DFT results

formula	symmetry	system	theory	remark	result	expt.
ZB GaAs	-	based on the r²SCAN-rVV10 crystal structure	DFT (r2SCAN)	-	electronic permittivity 11.5	electronic permittivity 10.6 (zincblende, 300 K)
rock-salt KCl	No. 225	-	DFT (r2SCAN)	-	cohesive energy 3.30 eV per atom	cohesive energy 3.21 eV per atom
D88 Ti5Si3	-	-	rVV10	-	net moment 0.00 μB/atom	-
γ′-Fe4N	No. 221	r²SCAN-relaxed geometry	RPA	-	energy of formation -0.07 eV/atom	formation enthalpy -11.1 kJ/mol (roaldite, 298.15 K)
Li2EuGeS4	No. 121	-	BEEF-vdW	-	spin moment of Eu 6.87 μB	-
Dy2S3	Pnma	-	r2SCAN+D3	-	lattice constant a 7.252 Å; lattice constant b 3.859 Å; lattice constant c 15.080 Å	a = 10.609, b = 3.864, c = 10.429 Å (diffraction, on the paper's own axes)
rock-salt EuSe	Fm-3m	-	optB86b-vdW	without LO-TO splitting	top optical phonon 146 cm-1	zone-centre TO phonon 127 cm⁻¹ (face centered cubic)
Ca3Ga3TaSi2O14	P321	-	SCAN	-	energy of formation -2.90 eV/atom	-
PbCrO4	P21/c	-	PBE0	-	lattice constant a 6.838 Å; lattice constant b 7.502 Å; lattice constant c 8.823 Å; cell angle β 126.57 degrees	b = 7.406 Å (4.5 K, time-of-flight neutron powder diffraction, on the paper's own axes)
TlAgTe2	I-4m2	-	PBE+D3	-	volume 28.2 Å³/atom	volume 29.23 Å³/atom (diffraction)
chromite (FeCr2O4)	-	-	AM05	-	lattice constant a 8.261 Å	a = 8.377 Å (spinel)
Ba3P3O10Cl	No. 29	-	DFT (r2SCAN)	-	volume 16.7 Å³/atom	volume 16.64 Å³/atom (293 K, diffraction)